Crystal	Symmetry	experiment	Method	V/N [A^3/atom]
zinc gold gallium selenide ZnAu3GaSe4	P2/m	-	r2SCAN+rVV10	24
AgAu(OH)2	P-1	-	r2SCAN+rVV10	12
SrTiF6	R-3	-	r2SCAN	17
CNCl	Pmmn	volume 21.63 Å³/atom (diffraction)	HSE06+D3	20